Simulation summary

MnCo (P$\bar{6}$m2) was studied in WC (remark: doubtful: it includes the strain energy of another functional's geometry), where its energy of formation equals -0.01 eV/atom.
Within DFT (PBEsol), a neutral Ge-on-Sn antisite in SnSiGe2 (I-42d) (under -3% of biaxial strain in the (001) plane, 32-atom cell) is found to have a mean outward shift of the defect site's first shell of neighbours of -0.118 Å and a largest shift of a host atom of 0.120 Å.
An ultrathin sheet of ordered AlSe$_{0.5}$S$_{0.5}$ (P6$_{3}$mc) (layer count 1) was studied in DFT-LDA, where its hole mass (harmonic mean over directions) equals 2.451 m_e.
Experimentally, Cu2SnS3 (Cc) has a = 6.653, b = 11.537, c = 6.665 Å (single crystal, single-crystal X-ray diffraction, on the paper's own axes) and a density of 4.708 g/cm³ (monoclinic, X-ray density). Cu2SnS3 (Cc) was studied in DFT (PBEsol), where its lattice constant a equals 6.594 Å, its lattice constant b equals 11.41 Å, its lattice constant c equals 6.618 Å, its density equals 4.843 g/cm³, its mean distance to the nearest neighbour equals 2.294 Å and its β of the conventional cell equals 109.7 °.
Within DFT (PBEsol), GeBi$_{2}$Se$_{2}$Te$_{2}$(10$\bar{1}$1) (R$\bar{3}$m) (10.7 Å thin film) (remark: doubtful) is found to have a density of states within about 0.2 eV of the Fermi level of 0.141 states/eV per atom.
Measurements on undoped KTa0.5Nb0.5O3 (alloy) find a band gap of 3.6 eV. A neutral vacancy on the O sublattice (next to 2 Ta) in K$_{2}$TaNbO$_{6}$ (P4/mmm) (30-atom host supercell) was studied in DFT-LDA, where its theoretical widest gap near the Fermi level equals 1.835 eV and its theoretical gap between filled and empty levels equals 0.000 eV.
Within DFT (r2SCAN), the (010) surface of TaNbC2 (C2/m) (7.9 Å film) is found to have a surface energy of 3.36 J/m2.
ordered In$_{0.8}$Al$_{0.2}$Sb (Imm2) was studied in DFT (PBEsol), where its volume equals 33.5 Å³/atom.
1T-Li$_{2}$MnO$_{2}$(0001) (5.2 Å thin film) was studied in SevenNet-l3i5 (machine-learned potential), where its surface energy equals 0.53 J/m2.
In experiments on CoF2 (P42/mnm), the ordered moment is 2.57 μB (for Co, at a low temperature). rutile cobalt(II) fluoride was studied in LDA+U, where its largest spin moment on one atom equals 2.764 μB.
Within PET-OMat-S+D3(BJ) (machine-learned potential), SeS$_{5}$ (C2) is found to have a shear modulus (Hill average) of 10.43 GPa, a Young's modulus (Hill average) of 25.76 GPa and a Poisson's ratio (Hill average) of 0.234.
An ultrathin sheet of ordered Al$_{0.5}$Ga$_{0.5}$Se was studied in DFT (PBE) (remark: doubtful), where its electron affinity equals 3.60 eV.
Within PET-OMat-S+D3(BJ) (machine-learned potential), a neutral vacancy on the Hg sublattice in LiHgP (R3m) (referenced to the elemental phases, 24 atoms per supercell, biaxial ε$_{∥}$ = +3% in (111)) is found to have a defect formation energy of 1.70 eV.
Within DFT (PBEsol), Ca$_{4}$Sb$_{2}$Se(11$\bar{2}$0) (P$\bar{6}$m2) (5.0 Å thin film) is found to have an electron affinity of 2.38 eV.
Within optB88-vdW, Ag$_{4}$AuCuSn$_{6}$ (R$\bar{3}$) (remark: doubtful: it includes the strain energy of another functional's geometry) is found to have an energy of mixing from Au5CuSn6 and Ag5CuSn6 in the R-3 structure of 1.666 meV/atom.
MgYAg (P$\bar{6}$2m) was studied in DFT (PBEsol), where its density of states within about 0.2 eV of the Fermi level equals 0.874 states/eV per atom.